Computed values

According to PBEsol, Fe5 Mn1 Si2 in #115 has a density of states within about 0.2 eV of the Fermi energy of 0.957 states/eV per atom, an electron spin polarization in an energy window around E_F of 47.58 %, a maximum site-projected spin moment of 2.329 Bohr magnetons, a magnetocrystalline anisotropy energy (positive for an easy axis) of -0.002 meV atom⁻¹, a magnetocrystalline anisotropy constant K (K > 0 for an easy axis) of -0.025 MJ/m³ and a m_L (most magnetic element) of 0.024 Bohr magnetons.
According to r2SCAN, Ag1 Co2 in #139 (remark: doubtful: it relaxed to a cell whose proportions differ from the given one's by over 8%) has a lowest optical phonon frequency at Γ (imaginary shown as negative) of 127.3 cm-1.
At the rVV10 level, I1 Lu1 O1 in #129 (same cell size and shape as NpOI) shows a modulus of rigidity (Hill average) of 18.37 GPa, a polycrystalline Young's modulus (Hill) of 44.10 GPa, a stiffness matrix element C11 of 97.22 GPa, a stiffness matrix element C12 of 10.83 GPa and a stiffness matrix element C13 of 7.31 GPa.
At the r2SCAN level, Au4 Si1 in #87 shows a density of states within about 0.2 eV of the Fermi energy of 0.281 states/eV per atom.
According to r2SCAN, Cd2SeTe in P-4m2 (+2% uniaxial strain along [100]) has a hole eff. mass (directional harmonic avg.) of 0.219 m_0, an elastic strain energy of 1.456 meV atom⁻¹ and a uniaxial stress (tension positive) of 0.818 GPa.
At the PBEsol level, Fe1 Pt3 in #139 (remark: not the ground state) shows a mass per unit volume of 18.57 g/cm3, a ⟨d_NN⟩ of 2.717 Å, an a of 3.885 Å, a c lattice constant of 7.597 Å and an average of the 12 shortest interatomic distances from the Pt site of 2.727 Å. In experiments on Fe1 Pt3 (isoferroplatinum, Pm-3m), the density is 18.42 g/cm³ (calculated from X-ray cell).
At the rev-vdW-DF2 level, PtSe2 in Pa-3 shows a volume of 19.9 Å^3/atom. Measurements on PtSe2 (P-3m1) find a volume of 20.18 Å³/atom (diffraction).
According to GW (G0W0 from PBEsol), Ta3NbO10 in P1 (-3% uniaxial strain along [100]) has a calculated min. direct gap of 4.503 eV.
At the r2SCAN level, Rh3Ru5 in P2/m shows a min. Ru–1NN distance of 2.662 Å and a maximum first-shell bond length around ruthenium of 2.696 Å.
At the MACE-MPA-0 (machine-learned potential) level, Cu1 In1 Se2 in #166 (under biaxial strain of +1.5% in the (0001) plane) shows an elastic strain energy of 3.264 meV atom⁻¹ and a mean in-plane stress (negative in compression) of 1.650 GPa.
According to HSE06+D3, MoSe2 in P-6m2 has a volume of 21.9 Å^3/atom.
According to r²SCAN+rVV10, Li2Ba7Sn2P12O40 in P-1 has a m_e* of 5.82 m_0.